In2SnS in I-42d, No. 122; HSE06; calculated Eg (direct) 0.27 eV; calculated SOC-corrected band gap 0.19 eV
K2MgSnS4 in I-4, No. 82; HSE06; calculated Eg (direct) 3.65 eV; calculated SOC-corrected band gap 3.65 eV; ρ 2.53 g/cc; energy above the convex hull of competing phases 7 meV/atom
CdAlAsSe in R3m, No. 160; HSE06; calculated Eg (direct) 2.01 eV; calculated SOC-corrected band gap 1.89 eV
AgGePS in Pca21, No. 29; HSE06; calculated Eg (direct) 1.67 eV; calculated SOC-corrected band gap 1.66 eV
orthorhombic indium tungstate; HSE06; calculated Eg (direct) 6.18 eV
Zn3Al2Se6 in C2, No. 5; HSE06; calculated Eg (direct) 2.88 eV
Sb7O6F9 in Aem2, No. 39; HSE06; calculated Eg (direct) 4.06 eV; calculated SOC-corrected band gap 4.01 eV
CaTe3 in P-421m; HSE06; calculated Eg (direct) 1.31 eV; calculated SOC-corrected band gap 1.06 eV
Ca3N2 in C2/m; HSE06; calculated Eg (direct) 2.48 eV [experimental value: Ca3N2 (α, anti-bixbyite, Ia-3): band gap 1.55 eV]
zircon gadolinium vanadate; HSE06; calculated Eg (direct) 4.62 eV; ρ 5.48 g/cc; energy above the convex hull of competing phases -209 meV/atom [experimental value: density 5.47 g/cm³ (single crystal)]
Os2Ge3 in P-4c2, No. 116; HSE06; calculated Eg (direct) 1.37 eV
Na3GdBr6 in P21/c; HSE06; calculated Eg (direct) 5.28 eV
cubic barium stannate in Pm-3m, No. 221; HSE06; calculated Eg (direct) 3.06 eV [experimental value: smallest direct gap 3.1 eV (cubic perovskite, single crystal, optical transmission)]
Cu2ZnSiTe2Se2 in C2; HSE06; calculated Eg (direct) 1.36 eV; calculated SOC-corrected band gap 1.21 eV
CuFeO3 in R-3, No. 148; r2SCAN+U+rVV10; calculated Eg (direct) 0.78 eV
scheelite SrWO4 in I41/a; HSE06; calculated Eg (direct) 6.06 eV; calculated SOC-corrected band gap 6.02 eV